At the PBE+D3 level, a 2D slab of tin disulfide (+4% biaxial strain in its plane) shows a hole eff. mass (directional harmonic avg.) of 1.892 m_e.

At the optB88-vdW level, T′-lanthanum cuprate (space group I4/mmm) (+2.25% shear strain between [100] and [001]) shows an E_strain of 1.006 meV atom⁻¹ and a σ_shear of 1.050 GPa.

At the DFT-r2SCAN level, Ca2MnSn2O7 (space group P-421m) shows a highest spin moment of any atom of 4.450 μB.

At the PET-MAD-S 1.6+D3(BJ) (machine-learned potential) level, rhombohedral Al4C3 (space group R-3m) (+4.5% biaxial strain in the (0001) plane) shows a frequency of the lowest Γ-point optical mode (negative values denote imaginary frequencies) of 174.3 1/cm.

At the DFT-PBE level, Cd2ZnSeTe2 (space group P3m1) (+1.6% biaxial strain in the (10-10) plane) (remark: doubtful: it includes the strain energy of another functional's geometry) shows an E_strain of -3.099 meV atom⁻¹.

At the SevenNet-l3i5+D3(BJ) (machine-learned potential) level, magnesium zinc mercury telluride (MgZnHgTe₃) (space group Imm2) (+2% biaxial strain in the (001) plane) shows an E_strain of 2.698 meV atom⁻¹ and a mean in-plane stress σ_∥ (positive = tensile) of 0.661 GPa.

At the DFT-PBEsol level, rubidium silver antimonide (Rb₂AgSb) (space group Cmcm) (-0.8% biaxial strain in the (100) plane) shows an electron band mass of 0.42 m_e.

At the RPBE level, ordered Mg₀.₅Zn₀.₅Sn₀.₅Ge₀.₅O₃ (space group R3) (at 4 GPa) shows a hole eff. mass (directional harmonic avg.) of 2.277 m_e.

At the MACE-MPA-0 (machine-learned potential) level, barium tin titanium oxide (Ba₃SnTi₂O₉) (space group P4/mmm) shows a frequency of the lowest Γ-point optical mode (negative values denote imaginary frequencies) of -259.4 1/cm.

According to SevenNet-0 (machine-learned potential), Heusler MnNi₂Al (+3% uniaxial strain along [001]) has a volume per atom of 12.1 Å3/atom.

At the DFT-PBE level, ordered PbS₀.₅Se₀.₅ (space group Pmm2) shows a frequency of the lowest Γ-point optical mode (negative values denote imaginary frequencies) of -36.05 1/cm.

Experimentally, unstrained TiN (Fm-3m) has a volume of 9.51 Å³/atom (diffraction). At the MEAM (force field) level, rock-salt TiN (space group Fm-3m) (-1% biaxial strain in the (001) plane) shows a volume per atom of 9.4 Å3/atom.

According to PET-OMat-S+D3(BJ) (machine-learned potential), monoclinic indium monoselenide has a frequency of the lowest Γ-point optical mode (negative values denote imaginary frequencies) of 40.52 1/cm.

According to DFT-PBE, GaAlNAs (space group Cm) (Cm order with 58% unlike pairs) (remark: doubtful: it includes the strain energy of another functional's geometry) has a ΔE_f of -0.44 eV atom⁻¹.

At the DFT-PBEsol level, zinc silicon nitride (space group R3m) (-2.25% uniaxial strain along [11-20], other dimensions held) shows a frequency of the lowest Γ-point optical mode (negative values denote imaginary frequencies) of 157.4 1/cm.

When Si0.5Ge0.5 (alloy, amorphous) is measured, the optical gap is 1.45 eV (film, hydrogenated a-Si,Ge:H, about 50 at.% Ge, glow discharge, Tauc plot). At the GW (G₀W₀@PBE) level, wurtzite Si₀.₅Ge₀.₅ (space group P6₃mc) shows a calculated energy gap of 0.80 eV.

According to DFT (LDA), intermetallic HfFe₆Ga₆ (space group Immm) (+3% biaxial strain in the (001) plane) has a lattice constant a of 5.009 Å, a b-axis length of 8.357 Å, a cell length c of 8.212 Å, a ρ_calc of 9.003 g/cc, an average nearest-neighbor distance of 2.476 Å and a shortest Fe–X distance (X in the first shell) of 2.406 Å.

According to TASK, Cd₂HgSeTe₂ (space group I-4m2) has an electron band mass of 0.09 m_e.

At the rigid-ion Morse (force field) level, α-PbO2-type tin dioxide (space group Pbcn) (-1% biaxial strain in the (010) plane) shows an E_strain of 2.815 meV atom⁻¹ and a mean in-plane stress σ_∥ (positive = tensile) of -3.837 GPa.

According to PBE+U, intermetallic TmGdFe₂Ni₈ (space group Pmm2) has a lattice constant a of 3.926 Å, a b-axis length of 4.935 Å and a cell length c of 8.540 Å.

According to PBE+U, Cs₂VGe₃O₉ (space group P6₃/m) has a total magnetic moment per atom of 0.00 μB/atom.

According to PET-OMAD-S (machine-learned potential), Zr₃CN (space group R3c) has a C44 of 91.26 GPa.

According to DFT-PBEsol, NaAgHgO2 (space group I4mm) (remark: without LO-TO splitting) has a maximum zone-center phonon frequency (no LO-TO splitting) of 561 1/cm.

According to PBE+D3(BJ), ordered In₀.₇₅Ga₀.₂₅Se (space group P3m1) (remark: doubtful: the gap is so narrow that the bands may be inverted) has a hole eff. mass (directional harmonic avg.) of 0.102 m_e.